At the r2SCAN meta-GGA level, the neutral Cu vacancy in CuHg₂InS₄ in Pmn2₁, no. 31 (Cu-rich) shows a formation energy of 1.12 eV.

At the r2SCAN meta-GGA level, NbTa₂(113) surface in Fmmm, no. 69 shows a work function of 4.75 eV.

At the HSE06 hybrid DFT level, Li₅P₃Ti in P2₁/c, no. 14 shows a magnetic moment of 0.00 μB/atom.

At the HSE06 hybrid DFT level, CsO₆UV in P2₁/c, no. 14 shows a calculated band gap of 3.91 eV.

According to r2SCAN meta-GGA, the (110) surface of ScAu2 in I4/mmm has a surface energy of 1.20 J/m2.

According to r2SCAN meta-GGA, CuNaSe₃Zr in Cmcm, no. 63 has a magnetic moment of 0.00 μB/atom.

According to r2SCAN meta-GGA, CaZn2Ge2 in I4/mmm has a density of 5.47 g/cm³, an energy above competing phases of 23 meV/atom, a cohesive energy of 2.93 eV/atom and a states at Fermi level of 0.21 per eV per atom.

According to r2SCAN+rVV10, the (0001) surface of Ca3Cu2Sn2P4 in P-3m1 has an ionization potential of 3.75 eV.

According to r2SCAN+rVV10, BaCu3Se3 in C2/m has a formation energy of -0.77 eV/atom.

At the r2SCAN meta-GGA level, Ge₄Ta₃Zr₂(110) surface in Pnma, no. 62 shows a surface energy of 1.97 J/m2.

At the r2SCAN+rVV10 level, CdPrRbTe₃ in Cmcm, no. 63 shows a shear modulus of 11 GPa and a Young's modulus of 27 GPa.

At the HSE06 hybrid DFT level, KO₃V in Pbcm, no. 57 shows a calculated least direct gap of 4.65 eV. Measurements on it find a band gap of 3.1 eV (powder, 295 K, diffuse reflectance).

According to HSE06 hybrid DFT, CuGe2P3 in Cc has a calculated band gap of 0.65 eV. Experimentally, CuGe2P3 (phase not stated) has a band gap of 0.9 eV (298 K).

At the r2SCAN+rVV10 level, BaO₂Sn in P2₁/c, no. 14 shows a bulk modulus of 58 GPa.

According to r2SCAN meta-GGA, BeP₄Si₂Zn in C2, no. 5 has a density of 2.97 g/cm³ and a cohesive energy of 3.94 eV/atom.

According to r2SCAN+U, wolframite-type MnMoO₄ has an elongation of the equilibrium shape of 1.13, a flatness of the equilibrium shape of 1.41, a share of the equilibrium shape on its main form of face of 26 %, a mean surface energy of the equilibrium shape of 0.65 J/m², a formation energy of a 5 nm particle of -2.006 eV per atom and a sphericity of the equilibrium shape of 0.90.

According to the study of adsorption in HSE06+D4 (starting from r2SCAN's structures), the (10-10) surface of Sm3AgSiS7 in P63 (remark: at this coverage) has an adsorption energy of H by HSE06+D4 of 1.00 eV.

According to BEEF-vdW, on RPBE's structures, AlW₂(110) surface in I4/mmm, no. 139 (slab: large) has an adsorption energy of H by BEEF-vdW of -0.69 eV.

At the HSE06 hybrid DFT level, double perovskite Ba₂InO₆Ta shows a calculated band gap of 5.94 eV.

According to r2SCAN meta-GGA, the Li interstitial in ordered In₀.₅Ga₀.₅O in R-3m, no. 166 has a volume that one added Li atom takes up of 12.6 Å³ and a change of the cell's net moment with one Li atom added of 0.00 μB.

At the DFT (PBEsol) level, Hf₃N₂Si in P6₃/mmc, no. 194 shows a shear modulus of 122 GPa and a Young's modulus of 308 GPa.

At the r2SCAN+rVV10 level, GaNiY in Pnma, no. 62 shows a bulk modulus of 102 GPa.

According to r2SCAN meta-GGA, half-Heusler MgPdSb in F-43m, no. 216 has a density of 6.73 g/cm³, an energy above competing phases of -52 meV/atom, a cohesive energy of 3.45 eV/atom and a states at Fermi level of 0.40 per eV per atom.

According to r2SCAN meta-GGA, La₄Ni₃Zn in Pmm2, no. 25 has a density of 6.90 g/cm³, an energy above competing phases of 21 meV/atom, a cohesive energy of 4.16 eV/atom and a states at Fermi level of 0.90 per eV per atom.